DFT results

Calculations on WZ indium monophosphide (+1.2% uniaxial strain along [0001]) with PBE0@PBE yield a theoretical smallest direct gap of 1.932 eV. In the lab, InP (P63mc) shows a band gap of 1.42 eV (nanostructure, 300 K, photoluminescence).
Calculations on KScHf2O6 [P4/mmm] with hybrid DFT (HSE06) yield a theoretical smallest direct gap of 3.634 eV.
Calculations on Se [R-3] with PBE+D3(BJ) yield a theoretical smallest direct gap of 0.985 eV. Experiment gives Se (P3221) a smallest direct gap of 1.95 eV (at an unstated temperature).
Calculations on InN6Sc5 [P-3m1] with hybrid DFT (HSE06) yield a theoretical smallest direct gap of 2.399 eV.
Calculations on LaSnAlTiO6 [F-43m] (-3.6% uniaxial strain along [001]) with TPSS yield a theoretical smallest direct gap of 1.798 eV.
With hybrid DFT (HSE06), we obtain for HfLi2MoO6 [R3] a theoretical smallest direct gap of 4.595 eV.
Calculations on LaO8ScTa2 [Cm] with DFT-PBE yield a theoretical smallest direct gap of 3.848 eV.
Calculations on AlGaPAs [Pmc21] with PBE+D3(BJ) yield a theoretical smallest direct gap of 1.343 eV.
Calculations on anatase titanium(IV) oxide [I41/amd] (+1% biaxial strain in the (110) plane, other dimensions held) with GLLB-SC yield a theoretical smallest direct gap of 4.521 eV. In the lab, unstrained TiO2 (anatase, I41/amd) shows a smallest direct gap of 3.98 eV (experiment quoted from earlier work).
With DFT-PBE, we obtain for CaAl2HfO6 [R32] (at 12 GPa) a theoretical smallest direct gap of 4.133 eV.
With revTPSS, we obtain for thortveitite (scandium pyrosilicate) a theoretical smallest direct gap of 4.707 eV.
With HSE06@PBE, we obtain for orthorhombic zinc germanium dinitride (-2% biaxial strain in the (001) plane) a theoretical smallest direct gap of 3.097 eV. As measured, unstrained ZnGeN2 (orthorhombic, Pna21) has a band gap of 3.3 eV.
Calculations on wurtzite aluminium nitride with DFT (LDA) yield a theoretical smallest direct gap of 4.200 eV. In experiments on it, the band gap is 6.28 eV (hexagonal, 0 K).
Calculations on hafnium zirconate [Pc] with HSE06@PBE yield a theoretical smallest direct gap of 6.235 eV.
Calculations on dipotassium selenide [P63/mmc] (at 0.5 GPa) with PW91 yield a theoretical smallest direct gap of 1.678 eV.
Calculations on silver sesquioxide [Fdd2] (+0.8% uniaxial strain along [001]) with HSE06@PBE yield a theoretical smallest direct gap of 1.870 eV.
Calculations on Cs2LiGaCl6 [P4/mmm] with hybrid DFT (HSE06) yield a theoretical smallest direct gap of 2.249 eV.
Calculations on MgTe3Zn2 [Cm] with PBEsol0 yield a theoretical smallest direct gap of 2.716 eV.
With PBE0@PBE, we obtain for alpha-aluminium trifluoride [R-3c] a theoretical smallest direct gap of 10.70 eV. In the lab, it shows a band gap of 11.0 eV (approximate value).
Calculations on Ba2O6SnTi [P4mm] (+4.5% shear strain between [001] and [100]) with GW (G0W0@PBE) yield a theoretical smallest direct gap of 4.688 eV.
With DFT (LDA), we obtain for CuLa4LiO8 [Cmmm] (remark: doubtful) a theoretical smallest direct gap of 0.868 eV.
With GW (G0W0@PBE), we obtain for H2Na2OS [Pm] a theoretical smallest direct gap of 5.341 eV.
With LAK, we obtain for lithium indate [R-3m] (+1.5% uniaxial strain along [0001], other dimensions held) a theoretical smallest direct gap of 3.262 eV.
Calculations on GaInS3 [C2/m] with PBE0@PBE yield a theoretical smallest direct gap of 2.315 eV. Experiment gives GaInS3 (P61) a band gap of 2.73 eV (imaging spectroscopic ellipsometry).